Computed values

compound  space group  case  experiment  functional  remark  result
B2 YZn  Pm3̄m  -  volume 22.56 Å³/atom (diffraction)  PBE  -  V/N 22.9 Å^3/atom
Ge7Si  Pmm2  +3% biaxial strain in the (100) plane  -  MS2  -  elastic strain energy 21.35 meV per atom; average in-plane stress (tensile positive) 4.837 GPa
SnGeS₂  Pmn2₁  shear strain of +3% between the [001] and [010] directions  -  rev-vdW-DF2  -  average nearest-neighbor distance ⟨dNN⟩ 2.555 Å; shortest Sn–X distance (X in the first shell) 2.656 Å; maximum first-shell bond length around tin 2.669 Å
Sb2Te3  R-3m  -  volume 31.24 Å³/atom (diffraction)  r2SCAN+D3(BJ)  -  V/N 32.7 Å^3/atom
PdPtSi2  P21/m  -1.5% uniaxial strain along [010]  -  PBEsol  -  cell length a 5.575 Å; unit-cell parameter b 3.501 Å; unit-cell edge length c 6.017 Å; ρ 10.11 g/cc; average nearest-neighbor distance ⟨dNN⟩ 2.428 Å; shortest Pt–X distance (X in the first shell) 2.434 Å
Ga₃AlSb₃As  Amm2  +1.2% (001) biaxial strain  -  LDA  -  V/N 27.1 Å^3/atom
Ti₃MoSi₈  P2/m  -  -  PBE  -  V/N 14.1 Å^3/atom
BaGaAlTe₄  I222  -  -  MACE-MPA-0 (machine-learned potential)  without LO-TO splitting  ω_max(Γ) 297 cm-1